PET-OMAD-S (machine-learned potential) gives monoclinic In4Ga2Al2Sb5As3 (Pm) an arithmetic mean of the Voigt and Reuss shear moduli of 22.96 GPa, a Hill Young's modulus E_H of 59.60 GPa, a highest zone-center phonon frequency of the computed cell of 327.3 cm⁻¹ and a mixing energy relative to In2GaAlAs4 and In2GaAlSb4 in the R3m structure of 21.49 meV/atom.

LDA (VWN) gives rhombohedral phosphorus(III) iodide (R-3) an average electron effective mass of 0.61 m0.

DFT (PBE) predicts that a (10-10)-oriented hexagonal tungsten mononitride surface (P6_3mc) (t_film = 7.6 Å) has a workfunction of 4.3 eV. As measured, WN (phase not stated) has a work function of 5 eV (capacitor top electrode material).

MS2 gives a (10-10)-oriented hexagonal magnesium telluride surface (P6_422) (t_film = 10.3 Å) a calculated E_g of 2.3 eV. When bulk MgTe (phase not stated) is measured, the band gap is 3.5 eV (approximate value).

r²SCAN+D3(BJ) gives beta-gallium monosulfide (P6_3/mmc) a calculated E_g of 1.9 eV. In the lab, it shows a band gap of 2.53 eV (beta polytype, hexagonal, 300 K, photomodulated reflectance).

DFT (PBEsol) predicts that trigonal WMoN2 (P3m1) has a stiffness matrix element C13 of 249.0 GPa, a stiffness matrix element C33 of 678.4 GPa and a stiffness matrix element C44 of 50.14 GPa.

DFT-LDA predicts that Co3NiAl4 (Im-3m) has a N(E) within ~0.4 eV of E_F of 0.542 states/eV per atom and a maximum atom-resolved spin moment of 0.001 μB.

MS2 gives orthorhombic IrPtSi2 (Pmn2_1) a N(E) within ~0.4 eV of E_F of 0.142 states/eV per atom.

RPBE gives a (110)-oriented B1 caesium fluoride surface (t_film = 12.6 Å) an IP of 4.3 eV.

r²SCAN+D3(BJ) gives Cl at the Se position in trigonal HfSn2S5Se (P3m1) (1 out of 4) an a-axis lattice constant of 3.677 angstrom, a c-axis lattice parameter of 17.97 angstrom, an average distance from the dopant site to its 3 nearest neighbors of 2.737 angstrom and a per-atom volume change ΔV/V_0 of 0.027 %.

DFT-LDA predicts that a freestanding sheet of 1T-hafnium(IV) sulfide (3 ML) has an IP of 6.4 eV.

PBE0@PBE predicts that CdMg3O4 (Amm2) has a calculated E_g of 4.0 eV.